First-principles data

[N12] trigonal Ba3Se2Te (P-3m1, no. 164): theoretical band-gap energy = 1.66 eV
[BEEF-vdW] orthorhombic AuAs (Cmcm, no. 63): volume per atom = 23.0 Å³/atom
[DFT-LDA] beta-yttrium disilicate: volume per atom = 12.6 Å³/atom [lab value: volume 12.92 Å³/atom (280 K, diffraction)]
[HSE06 hybrid DFT] MnIr2 (Cmmm) (remark: without LO-TO splitting): ω_max(Γ) = 254 cm⁻¹
[mBEEF] trigonal LuAl2Si2 (P-3m1, no. 164), (0001) biaxial strain, ε = -1.6%: volume per atom = 18.7 Å³/atom
[HSE03] trigonal Ca3Zn5O8 (P3m1, no. 156): theoretical band-gap energy = 2.44 eV
[r2SCAN meta-GGA] rhombohedral W2TiSi2C5 (R3m, no. 160): DOS near E_F (about ±0.2 eV) = 0.335 states/eV per atom
[rev-vdW-DF2] cesium silver bismuth chloride double perovskite, (001) biaxial strain, ε = -1.6%: theoretical band-gap energy = 1.61 eV [lab value: unstrained Cs2AgBiCl6 (elpasolite (double perovskite), Fm-3m): band gap 2.77 eV (powder, indirect)]
[vdW-DF-C09] alpha-silver gallium oxide (R-3m, no. 166): theoretical band-gap energy = 0.59 eV [lab value: band gap 2.38 eV (α, delafossite)]
[PET-OMAD-S+D3(BJ) (machine-learned potential)] GaAl2NP2 (Imm2), at 3 GPa: volume per atom = 15.9 Å³/atom
[GGA-PBEsol] orthorhombic HfWZr2C4 (Pmmm, no. 47), fixed HfWTi2C4 cell: DOS near E_F (about ±0.2 eV) = 0.297 states/eV per atom
[DFT-LDA] NbRhAl2 (P4/mmm): formation energy = -0.68 eV per atom
[SevenNet-l3i5 (machine-learned potential)] tetragonal Er2ScInO (P4/mmm, no. 123): formation energy = -1.55 eV per atom
[HSE06 hybrid DFT] BeZnSe2 (Pna21), at 3 GPa: theoretical band-gap energy = 3.87 eV
[GGA-PBEsol] monoclinic ordered Sr0.5Ca0.5PbTe0.5SeS0.5 (Pm, no. 6): direction-averaged optical dielectric constant = 9.029, directionally averaged long-wavelength refractive index = 3.005
[DD-PBE0] rhombohedral zinc oxide (R3m, no. 160), uniaxial strain ∥ [0001]: +4.5%: theoretical band-gap energy = 2.13 eV [lab value: unstrained ZnO (wurtzite, P63mc): band gap 3.2 eV]
[HSE06 hybrid DFT] orthorhombic Cu2ZnSiS2Se2 (Fmm2, no. 42), 6 GPa: min. optical phonon freq. at Γ (imag. as negative) = 64.93 cm⁻¹
[GGA-PBEsol] Pt8PdAu3 (C2/m): DOS near E_F (about ±0.4 eV) = 1.221 states/eV per atom, Voigt–Reuss–Hill shear modulus = 56.21 GPa, VRH Young's modulus = 156.7 GPa, Γ-point frequency of the computational cell's topmost phonon branch = 196.8 cm⁻¹, formation energy referenced to the I4/mmm phases of Pt2Pd and Pt2Au = -1.819 meV/atom, ν_H = 0.394
[AM05] tetragonal WRu2Ni (P4/mmm, no. 123) (remark: without LO-TO splitting): ω_max(Γ) = 237 cm⁻¹
[TM] B2 RhZn: DOS near E_F (about ±0.2 eV) = 0.679 states/eV per atom, Fermi-surface average of v_F = 5.269 10⁵ m/s, directionally averaged bare plasma frequency = 7.112 eV, ρ_0λ averaged over transport directions = 7.370 10⁻¹⁶ Ω m²
[HSE06 hybrid DFT] Ba2HFI2 (P-4m2) (remark: doubtful): reciprocal of the direction-averaged inverse hole effective mass = 1.532 m_0
[r2SCAN-L] Yb2AgRu3Si4 (C222): volume per atom = 17.1 Å³/atom
[HSE06 hybrid DFT] CaMo2O4 (Cmcm): formation energy = -1.90 eV per atom
[GGA-PBEsol] rhombohedral Hf2Ti3Rh (R-3m, no. 166): bulk resistivity × MFP, basal plane = 14.70 10⁻¹⁶ Ω m², out-of-plane (c-axis) ρλ product = 12.47 10⁻¹⁶ Ω m², ν_H = 0.334, longitudinal wave speed c_L in a polycrystal = 4.707 km/s, aggregate shear-wave velocity V_S = 2.350 km/s, Debye temperature from elastic constants = 302.8 K